PET-OMat-S (machine-learned potential) run on BaSn3O4 (P-62c), Bi substituting for Sn, 1 in 12 finished: ΔE_sub = 1.3 eV
HSE06 run on Hf₃Nb₃TiC₇ (Cm), neutral point defect Va_{Hf} (site 3 of 3), cell size N_atoms = 42 finished: average DOS within approximately ±0.4 eV of the Fermi level = 0.196 states/eV per atom
HISS run on Li2GeF6 (P42/mnm), (001) surface, 8.8 Å film finished: theoretical direct band gap = 9.993 eV
r2SCAN run on Ni6GaAl5 (Cmmm) finished: average DOS within approximately ±0.4 eV of the Fermi level = 0.443 states/eV per atom
vdW-DF2 run on Cu₁₄AlSn (Amm2), neutral point defect Va_{Cu} (site 7 of 7), cell size N_atoms = 48 finished: average DOS within approximately ±0.4 eV of the Fermi level = 0.293 states/eV per atom
PBEsol run on TaNb3C2 (Pmn21), (100) surface, 9.2 Å film finished: theoretical band-gap energy = 0.0 eV
r2SCAN run on TiSnSSe₃, neutral point defect Va_{S} (3-fold site) in a sheet, cell size N_atoms = 36 (remark: doubtful) finished: work function Φ = 5.5 eV
HSE06 run on (112̄0) UHg₂ surface (P6/mmm), 10.1-Å-thick slab finished: theoretical band-gap energy = 0.0 eV
LDA run on (110) B2 OsAl surface, 8.5-Å-thick slab finished: surface energy per unit area = 2.8 J m⁻²
HSE06 run on GaAl₂B₃N₆ (Pm), neutral point defect B_{Al} (site 1 of 2), 24-atom cell, μi = μi(pure element) finished: formation energy = 1.0 eV
WC run on (001) Au₂SnBi surface (Pmmn), 7.8-Å-thick slab finished: surface energy per unit area = 0.6 J m⁻²
HSE06 run on VNbO4 (P2/c), (001) surface, 5.0 Å film finished: surface energy per unit area = 1.2 J m⁻²
SG4 run on (010) Ba₂CaWO₆ surface (C2/m), 5.9-Å-thick slab finished: EA = 2.0 eV
HSE06 run on La6P5S (C2/m), neutral La vacancy (site 2 of 2), 36-atom cell, from the pure elements (remark: doubtful: it includes the strain energy of another functional's geometry) finished: formation energy = 5.8 eV
PET-MAD-S 1.6 (machine-learned potential) run on CdHgZn2Te4 (Pmm2), Mg substituting for Zn, 1 in 8 finished: ΔE_sub = -1.0 eV
HSE06 run on InGaN₂ (Pc), point defect O_{N} (site 3 of 4), 1 of 16 replaced finished: theoretical largest spacing between adjacent energy levels near the Fermi level = 1.270 eV, theoretical gap between the highest occupied and lowest unoccupied levels = 0.000 eV [experiment: In0.5Ga0.5N (alloy, wurtzite, P63mc): band gap = 1.75 eV (film, 295 K, optical absorption)]
r2SCAN+SOC run on (101̄0) Mg₅In surface (R32), 9.5-Å-thick slab finished: theoretical band-gap energy = 0.0 eV
r2SCAN+D3(BJ) run on Ga2S2Te (I41md), Bi substituting for S, 1 in 16 finished: net spin magnetic moment per cell = 1 μB, largest on-site spin moment = 0.149 μB
SevenNet-l3i5 (machine-learned potential) run on (101̄0) WB₄ surface (P6₃/mmc), 7.6-Å-thick slab finished: surface energy per unit area = 2.2 J m⁻²
r2SCAN+SOC run on (001) Zr₄CuSe₄S₄ surface (F4̄3m), 5.2-Å-thick slab finished: work function Φ = 4.1 eV
TASK run on GaS (R3̄m), point defect Na_{Ga}, 1 of 14 replaced finished: theoretical largest spacing between adjacent energy levels near the Fermi level = 1.648 eV, theoretical gap between the highest occupied and lowest unoccupied levels = 1.648 eV [experiment: GaS (3-layer polytype, R-3m): band gap = 2.55 eV (film, room-temperature photoluminescence)]
r2SCAN run on (110) SrMg₃La₂ surface (P4/mmm), 11.3-Å-thick slab finished: theoretical band-gap energy = 0.0 eV
DD-r2SCANH run on Hf₃Zr₂SSe₉ (P3m1), neutral point defect Va_{Zr} (site 2 of 2), cell size N_atoms = 45 (remark: doubtful: the moment doesn't fit the electron count, so bands are partly filled on this k-mesh) finished: theoretical gap between the highest occupied and lowest unoccupied levels = 0.000 eV, net spin magnetic moment per cell = 3 μB, largest on-site spin moment = 0.401 μB
HISS+SOC run on (112̄0) NaAg₂TlSe₂ surface (P3̄m1), 11.1-Å-thick slab finished: valence band maximum below the vacuum level = 5.2 eV